hexagonal WS₂ (tungsten disulfide) (space group P6₃/mmc, no. 194), (0001) plane strained biaxially by +1%, remaining dimensions unchanged by GW (G₀W₀@LDA) → computed band-gap energy 1.38 eV [experiment: WS2 (P63/mmc): band gap 1.3 eV (single crystal, p-type)]
3R-gallium selenide, (0001) plane strained biaxially by +1.6%, remaining dimensions unchanged by PBE+D3(BJ) → ⟨dNN⟩ 2.479 Å, shortest Se nearest-neighbour distance 2.501 Å, maximum first-shell Se–neighbour separation r_max 2.501 Å
chalcopyrite copper indium sulfide, +1% equibiaxial strain in (001) by DFT (PBE) → V/N 22.0 Å³ per atom [experiment: unstrained CuInS2 (I-42d): volume 21.04 Å³/atom (diffraction)]
RbNiNb2O7 (space group Pmc21) by PBE+U → largest on-site spin moment 1.840 μB
Na2NbPO6 (space group R32) by DFT (PBE) → V/N 15.2 Å³ per atom
orthorhombic TiGeO₄ (space group Pnc2, no. 30) by DFT (PBE) → volumetric mass density 5.090 g/cm3, ⟨dNN⟩ 1.887 Å, length of lattice vector a 4.892 Å, b lattice parameter 4.517 Å, unit-cell parameter c 5.447 Å, mean distance between the titanium site and the 6 closest atoms 1.987 Å
monoclinic Sn₂AlAgNa₄ (space group C2/m, no. 12), uniaxial strain ε = -1% along [001] by DFT (PBEsol) → computed band-gap energy 0.00 eV
NaCl-type mercury telluride by DFT (r2SCAN) (remark: doubtful) → energy relative to wurtzite 137.1 meV atom⁻¹
rhombohedral ordered HTa₀.₅Nb₀.₅O₃ (space group R3, no. 146) by DFT (PBE) → directional harmonic mean hole mass ⟨1/mh*⟩⁻¹ 1.019 m₀
tetragonal ordered Sc₀.₅In₀.₅N (space group P4/mmm, no. 123), shear strain of +3.38% between the [100] and [001] directions by DFT (PBEsol) → computed smallest direct gap 0.768 eV
Ge2SbAlS5, sheet, -0.8% biaxial strain in its plane by DFT (PBEsol) (remark: doubtful) → E_vac − E_VBM 4.68 eV
NbWAl6 (space group P4/mmm) by DFT (PBEsol) (remark: without LO-TO splitting) → maximum zone-center phonon frequency (no LO-TO splitting) 371 cm-1